First-principles data

Crystal	Space group	experiment	Method	Remark	Cell volume per atom [Å³/atom]
chalcopyrite AgAlSe2	I-42d	volume 23.83 Å³/atom (diffraction)	PBE	-	25.3
beta-CdTeO$_3$	-	volume 14.95 Å³/atom (293 K, diffraction)	r2SCANh	-	15.0
NaCl-type YbAs	-	volume 23.12 Å³/atom (diffraction)	r2SCAN+D3	-	23.6
Lu$_5$Sn$_3$	P6$_3$/mcm	-	AM05	-	25.5
δ-Y$_2$S$_3$	-	volume 23.57 Å³/atom (293 K, diffraction)	r2SCAN+D3	-	23.6
Pd$_3$Si	Pnma	-	revPBE+D3	-	14.0
K3Ta2AsS11	Cc	volume 24.22 Å³/atom (100 K, diffraction)	BLYP	it relaxed far from the starting structure	29.5
RhGe	Pnma	volume 15.01 Å³/atom (diffraction)	BEEF-vdW	-	15.7
ErPO4	I41/amd	volume 11.73 Å³/atom (diffraction)	SCAN	-	11.5
Fe$_2$As	P4/nmm	volume 13.10 Å³/atom (diffraction)	PBE	-	12.8
KDP-type NH$_6$AsO$_4$	-	volume 9.53 Å³/atom (diffraction)	revPBE+D3	-	9.4
spinel LiTi2O4	Fd-3m	volume 10.55 Å³/atom (diffraction)	vdW-DF-cx	-	10.5
chalcopyrite CuAlS2	I-42d	volume 18.57 Å³/atom (diffraction)	r2SCAN	-	18.4
DyVO4	I41/amd	volume 13.42 Å³/atom (diffraction)	revPBE+D3	-	13.4
BaNd$_2$ZnO$_5$	I4/mcm	volume 14.72 Å³/atom (diffraction)	PBEsol	-	14.4
Sc2Al	P63/mmc	-	r2SCAN0	-	21.3
barringerite (Fe$_2$P)	-	volume 11.42 Å³/atom (85 K, diffraction)	vdW-DF2	-	12.0
HgCr2S4	Fd-3m	-	PBE	-	19.7
XA-type Fe$_2$CoSi	-	-	MACE-MPA-0 (a learned potential that was trained on PBE), at its own relaxed structure and not DFT's	-	11.1
SrSeO4	P21/c	volume 14.52 Å³/atom (diffraction)	vdW-DF3-opt2	-	14.5
Ti$_3$AlC$_2$	P6$_3$/mmc	-	PBE	-	12.8
defect chalcopyrite ZnGa$_2$Se$_4$	-	-	HSEsol	-	23.5
In4(P2S6)3	P21/c	volume 22.39 Å³/atom (diffraction)	r2SCAN0	-	23.4
PtS	P42/mmc	volume 18.36 Å³/atom (diffraction)	HSE06	-	18.6